MoTiN (space group P21/c) by DFT (PBEsol) => ρ 7.362 g/cc, average distance from each atom to its closest neighbor 2.024 angstrom, a-axis length 4.973 angstrom, lattice constant b 5.948 angstrom, c lattice constant 5.060 angstrom, conventional unit cell angle β 108.0 degrees
CuCo4Ni3 (space group P-4m2) by DFT (PBEsol) => ρ 9.401 g/cc, average distance from each atom to its closest neighbor 2.431 angstrom, a-axis length 3.485 angstrom, c lattice constant 6.913 angstrom, ⟨dNN⟩ (Cu site, 12-fold coordination) 2.479 angstrom
Ga2Al3N3Sb2 (space group R3m) by DFT (PBE) => ρ 4.881 g/cc, average distance from each atom to its closest neighbor 2.113 angstrom, a-axis length 3.137 angstrom, c lattice constant 60.58 angstrom, ⟨dNN⟩ (N site, 4-fold coordination) 1.936 angstrom
Au2Na (space group Fd-3m), +0.75% uniaxial strain along [110] by DFT (PBE) => ρ 11.05 g/cc, average distance from each atom to its closest neighbor 2.962 angstrom, shortest Na nearest-neighbour distance 3.278 angstrom, distance from Na to its farthest first-shell neighbor 3.448 angstrom, average strain perpendicular to the loading direction -0.230 %
AgCdN (space group P63/mmc) by DFT (PBEsol) => ρ 8.526 g/cc, average distance from each atom to its closest neighbor 2.419 angstrom, a-axis length 3.817 angstrom, ⟨dNN⟩ (Cd site, 3-fold coordination) 2.204 angstrom
Zr2BaPbO6 (space group P4/mmm) by DFT (PBEsol) => ρ 7.148 g/cc, average distance from each atom to its closest neighbor 2.256 angstrom, a-axis length 5.892 angstrom, c lattice constant 4.169 angstrom, ⟨dNN⟩ (Ba site, 12-fold coordination) 2.945 angstrom
AlGa2ScO6 (space group Cm) by DFT (PBEsol) => ρ 4.672 g/cc, average distance from each atom to its closest neighbor 1.849 angstrom, a-axis length 12.47 angstrom, lattice constant b 3.080 angstrom, c lattice constant 5.839 angstrom, conventional unit cell angle β 103.0 degrees
Au (gold) by DFT (PBEsol) => ρ 18.94 g/cc, average distance from each atom to its closest neighbor 2.901 angstrom, a-axis length 4.103 angstrom, ⟨dNN⟩ (Au site, 12-fold coordination) 2.901 angstrom; vs measured: density = 19.3 g/cm³ (pure), a = 4.078 Å (fcc)
TaSSe (space group P21/m) by PBE+D3(BJ) => ρ 7.922 g/cc, average distance from each atom to its closest neighbor 2.504 angstrom
rutile-type tungsten dioxide by DFT (PBEsol) => ρ 10.85 g/cc, average distance from each atom to its closest neighbor 1.968 angstrom, a-axis length 4.965 angstrom, c lattice constant 2.681 angstrom, ⟨dNN⟩ (W site, 6-fold coordination) 2.018 angstrom; vs measured: WO2 (δ, P21/c): density = 10.82 g/cm³ (theoretical (X-ray) density)
VCo3Si4 (space group R3) by DFT (PBEsol) => ρ 6.264 g/cc, average distance from each atom to its closest neighbor 2.294 angstrom, a-axis length 6.301 angstrom, c lattice constant 7.864 angstrom, ⟨dNN⟩ (V site, 13-fold coordination) 2.574 angstrom
antiperovskite AlLa3N (space group Pm-3m) by DFT (PBEsol) => ρ 5.987 g/cc, average distance from each atom to its closest neighbor 2.721 angstrom, a-axis length 5.026 angstrom, ⟨dNN⟩ (Al site, 12-fold coordination) 3.554 angstrom; vs measured: a = 5.095 Å (X-ray powder diffraction)
SiMoN2 (space group P4/mmm) by r2SCAN meta-GGA => ρ 6.375 g/cc, average distance from each atom to its closest neighbor 2.136 angstrom, a-axis length 3.020 angstrom, c lattice constant 4.341 angstrom, ⟨dNN⟩ (Si site, 6-fold coordination) 2.147 angstrom
MoW2Se9 (space group Cmmm) by r2SCAN meta-GGA => ρ 5.041 g/cc, average distance from each atom to its closest neighbor 2.459 angstrom, a-axis length 9.542 angstrom, lattice constant b 16.52 angstrom, c lattice constant 4.906 angstrom, ⟨dNN⟩ (Se site, 2-fold coordination) 2.467 angstrom
rutile GeO2 (space group P42/mnm) by DFT (PBE) => ρ 5.937 g/cc, average distance from each atom to its closest neighbor 1.901 angstrom, a-axis length 4.486 angstrom, c lattice constant 2.908 angstrom, ⟨dNN⟩ (Ge site, 6-fold coordination) 1.916 angstrom; vs measured: density = 6.239 g/cm³ (tetragonal, 298 K), a = 4.403, c = 2.865 Å (rutile)
PtGeSe2 (space group P4mm) by rVV10 => ρ 7.651 g/cc, average distance from each atom to its closest neighbor 2.575 angstrom, a-axis length 4.810 angstrom, c lattice constant 3.992 angstrom, ⟨dNN⟩ (Pt site, 4-fold coordination) 2.508 angstrom